Calculated properties

Within DFT (PBE), FeCo2Ni (P4mm) is found to have a calculated density of 8.686 g/cm³, a nearest-neighbor distance averaged over all atoms of 2.476 Å, a cell length a of 2.502 Å, a c-axis length of 7.097 Å and an average nearest-neighbor distance at the 12-coordinate Ni site of 2.512 Å.

LuAlTa2O8 (P2, monoclinic) was studied in SevenNet-l3i5 (machine-learned potential) (remark: without LO-TO splitting), where its highest optical phonon frequency at Γ equals 801 1/cm.

Within vdW-DF, Be4ReGa (F-43m) is found to have an average DOS within approximately ±0.2 eV of the Fermi level of 0.544 states/eV per atom.

Ba2ZrTiO6 (Fm-3m, cubic) was studied in GW (G₀W₀@PBE), where its calculated band gap equals 3.65 eV. As measured, Ba2ZrTiO6 (alloy, Pm-3m) has a band gap of 3.3 eV (diffuse reflectance).